Q: What does MACE-MPA-0 (machine-learned potential) give for Cr<sub>2</sub>NaS<sub>4</sub> (No. 10)?
A: The E<sub>form</sub> is -0.78 eV per atom.

Q: What does PBE+D3(BJ) give for ZrI<sub>4</sub> (No. 15) ((001) in-plane biaxial strain of -2.25%)?
A: The atomic volume is 37.9 Å^3/atom.

Task: estimate the RPBE result for TiZrSr<sub>2</sub>O<sub>6</sub> (No. 225) (ε_[001] = -2%, uniaxial).
Answer: theoretical E<sub>g</sub> (direct) 2.441 eV

Q: What does GFN1-xTB (tight binding) give for Al<sub>3</sub>P<sub>2</sub>As (No. 44) (ε_[001] = +2%, uniaxial)?
A: The strain energy per atom is 1.732 meV per atom and the axial stress under uniaxial loading (tensile positive) is 1.324 GPa.

Q: What does DFT (PBE) give for Nb<sub>2</sub>ZrHf<sub>2</sub>N<sub>5</sub> (No. 107) ((100) in-plane biaxial strain of +1.6%)?
A: The electronic DOS in a window of about ±0.2 eV centered on the Fermi energy is 0.366 states/eV per atom and the mean in-plane stress σ<sub>∥</sub> (positive = tensile) is 7.738 GPa.

Task: estimate the DFT (r2SCAN) result for Zr<sub>4</sub>HfN<sub>5</sub> (No. 71).
Answer: unit-cell parameter a 3.231 Å, unit-cell parameter b 4.573 Å, unit-cell parameter c 16.18 Å, crystallographic density D<sub>x</sub> 8.521 g/cc and mean nearest-neighbour (NN) spacing 2.272 Å

Task: estimate the DFT (PBEsol) result for Ta<sub>2</sub>O<sub>5</sub> (No. 25) (ε_[010] = +3%, uniaxial).
Answer: unit-cell parameter a 3.838 Å, unit-cell parameter b 7.529 Å, unit-cell parameter c 6.112 Å, crystallographic density D<sub>x</sub> 8.308 g/cc, mean nearest-neighbour (NN) spacing 1.939 Å and shortest O–neighbor distance in the first coordination shell 1.920 Å
Experimentally, unstrained Ta2O5 (phase not stated) has a density of 8.2 g/cm³ (printed as specific gravity).

Q: What does DFT (PBEsol) give for Ge<sub>5</sub>Si<sub>3</sub> (No. 156) (ε_[1-100] = +1.2%, uniaxial)?
A: The lowest optical phonon frequency at Γ (imaginary shown as negative) is 50.30 cm⁻¹.

Q: What does DFT (LDA) give for Ni (Fm-3m) (spins alternating (111) planes)?
A: The atomic volume is 10.0 Å^3/atom.
In the lab, Ni (Fm-3m) shows a volume of 10.94 Å³/atom (diffraction).

Task: estimate the MACE-MPA-0 (machine-learned potential) result for SnSi5C6 (R3) (-0.8% biaxial strain in the (0001) plane).
Answer: atomic volume 11.3 Å^3/atom

Q: What does DFT (PBE) give for TeMoO<sub>6</sub> (No. 99)?
A: The theoretical E<sub>g</sub> is 0.17 eV.

Task: estimate the DFT (r2SCAN) result for LiNbO3-type SnMgO<sub>3</sub> (under an applied pressure of 5 GPa).
Answer: atomic volume 10.8 Å^3/atom

Task: estimate the DFT (LDA) result for FeSb (No. 63).
Answer: theoretical E<sub>g</sub> 0.00 eV

Q: What does DFT (PBE) give for RbO<sub>3</sub>I (No. 160)?
A: The theoretical E<sub>g</sub> (direct) is 2.842 eV.
Experiment gives RbO3I (R3m) a band gap of 4.0 eV (powder).

Task: estimate the PBE+D3(BJ) result for Pt<sub>2</sub>S<sub>2</sub>SeTe (No. 8) (ε_[010] = -1%, uniaxial).
Answer: longest S–neighbour distance in the first coordination sphere 2.491 Å and mean transverse strain ε<sub>trans</sub> 0.425 %

Q: What does PBE+U give for MnFeTi4O8 (F-43m)?
A: The net magnetic moment μ is 0.49 μB per atom.

Q: What does AM05 give for wurtzite CdS (P63mc) (+3% uniaxial strain along [11-20])?
A: The lowest optical phonon frequency at Γ (imaginary shown as negative) is 44.26 cm⁻¹.

Q: What does DFT (PBE) give for In<sub>2</sub>PSb (No. 160) ((0001) in-plane biaxial strain of -1%)?
A: The lattice strain perpendicular to the (0001) planes is 0.564 %.

Task: estimate the PET-OMat-S+D3(BJ) (machine-learned potential) result for Sn<sub>2</sub>SSe<sub>3</sub> (No. 156) ((0001) in-plane biaxial strain of -1.5%).
Answer: strain energy per atom 4.268 meV per atom and mean in-plane stress σ<sub>∥</sub> (positive = tensile) -1.869 GPa

Q: What does WC give for Ru<sub>2</sub>GeSi (No. 26)?
A: The electronic DOS in a window of about ±0.2 eV centered on the Fermi energy is 0.710 states/eV per atom.

Task: estimate the HSE06@PBE result for Sn<sub>2</sub>CdMgO<sub>6</sub> (No. 146) (sheared by +1.8% between the [11-20] and [0001] axes).
Answer: theoretical E<sub>g</sub> (direct) 3.193 eV

Q: What does GFN1-xTB (tight binding) give for Si<sub>3</sub>C<sub>2</sub>Ge (No. 36) (remark: doubtful: it relaxed to a cell whose proportions differ from the given one's by over 8%; without LO-TO splitting)?
A: The highest Γ-point phonon frequency is 745 cm⁻¹.

Task: estimate the PET-OMat-S (machine-learned potential) result for InSc<sub>2</sub>YN<sub>4</sub> (No. 119).
Answer: E<sub>form</sub> -1.31 eV per atom

Task: estimate the r2SCAN+D3(BJ) result for WSe<sub>3</sub> (No. 130).
Answer: hole conductivity effective mass (directional harmonic mean) 1.372 m_e and relative energy E<sub>rel</sub> (reference: P-421m structure) -119.4 meV per atom